rock-salt CaO (space group Fm-3m) by HSE06+D3 → calculated bandgap energy 5.31 eV [observed: band gap 6.9 eV (direct, from optical data)]
Heusler Ni2HfAl by PBE0 → atomic volume 13.9 A^3/atom
PbCrO4 (space group P21/c) by PBE+U → atomic volume 15.6 A^3/atom [observed: volume 14.67 Å³/atom (diffraction)]
hexagonal close-packed Os by HSE06 hybrid DFT → Debye temperature 502 K [observed: Debye temperature 500 K (0 K)]
Pd2In3 (space group P-3m1) by r2SCANh → atomic volume 19.9 A^3/atom
cubic Li2O (space group No. 225) by r2SCAN0 → calculated smallest direct gap 8.55 eV
α-BeH2 by HSE06 hybrid DFT → shear modulus (isotropic average) 25.9 GPa, polycrystalline Young's modulus E 57.7 GPa, ν_iso 0.116, stiffness matrix element C11 46.0 GPa, stiffness matrix element C12 0.3 GPa, stiffness matrix element C13 1.9 GPa
MgCu2-type LaAl2 by HSE06 hybrid DFT → bulk modulus B 71 GPa [observed: bulk modulus 69 GPa]
A15 V3Ge (space group No. 223) by HSE06 hybrid DFT → calculated bandgap energy 0.00 eV [observed: band gap 0 eV (A15, a metal, no gap)]
EuRu4Sb12 (space group Im-3) by r2SCAN meta-GGA → atomic volume 24.0 A^3/atom
monoclinic LaPO4 by HSE06+D3 → shear modulus (isotropic average) 57.4 GPa, polycrystalline Young's modulus E 149 GPa, ν_iso 0.296, stiffness matrix element C11 265 GPa, stiffness matrix element C12 74.6 GPa, stiffness matrix element C13 71.6 GPa [observed: shear modulus 51 GPa (polycrystal), Young's modulus 151 GPa (polycrystal), Poisson's ratio 0.28 (monazite)]
Cs2AgBiBr6 (space group Fm-3m) by BLYP → formation enthalpy -1.18 eV per atom
CsErZnSe3 (space group Cmcm) by vdW-DF2 → atomic volume 32.5 A^3/atom [observed: volume 29.45 Å³/atom (153 K, diffraction)]
rhombohedral NaInO2 (space group No. 166) by DFT (PBE) → formation enthalpy -1.62 eV per atom
delafossite LaCuO2 (space group R-3m) by r2SCAN+D3 (remark: the highest polar mode's) → frequency of the q = 0 transverse optical mode 625 cm-1
AlSb (space group F-43m) by r2SCANh (remark: of the electrons alone, at long wavelengths) → refractive index (RI) 3.11, refractive index anisotropy (Δn) 0.000 [observed: refractive index 3.2 (298 K)]
Ta2AlC MAX phase by PBEsol, Reuss's bound at 300 K, on the crystal relaxed again in that → bulk modulus B 198 GPa [observed: bulk modulus 251 GPa (by compression in a diamond-anvil cell)]
monoclinic P2Se5 (space group No. 14) by HSE06 hybrid DFT → formation enthalpy -0.06 eV per atom
A15 Nb3Au by r2SCAN meta-GGA → atomic volume 17.8 A^3/atom [observed: volume 17.73 Å³/atom (diffraction)]
orthorhombic Cs2AgF4 (space group No. 64) by PBE0 → atomic volume 22.1 A^3/atom [observed: Cs2AgF4 (I4/mmm): volume 21.27 Å³/atom (diffraction)]
orthorhombic LuNi (space group No. 62) by LAK → formation enthalpy -0.34 eV per atom [observed: formation enthalpy -95 kJ/mol (give or take 0.023, by high-temperature direct synthesis calorimetry)]
cubic GaAs by HSE06 hybrid DFT → calculated bandgap energy 1.29 eV [observed: band gap 1.43 eV (bulk)]
orthorhombic BaZnF4 (space group No. 36) by r2SCANh → bulk modulus B 63 GPa
monoclinic Rb2Zn3(SeO3)4 (space group No. 14), on the r2SCAN structure by r2SCAN with independent particles and HSE06's gap, where absorption reaches 1 per μm → calculated optical energy gap 5.72 eV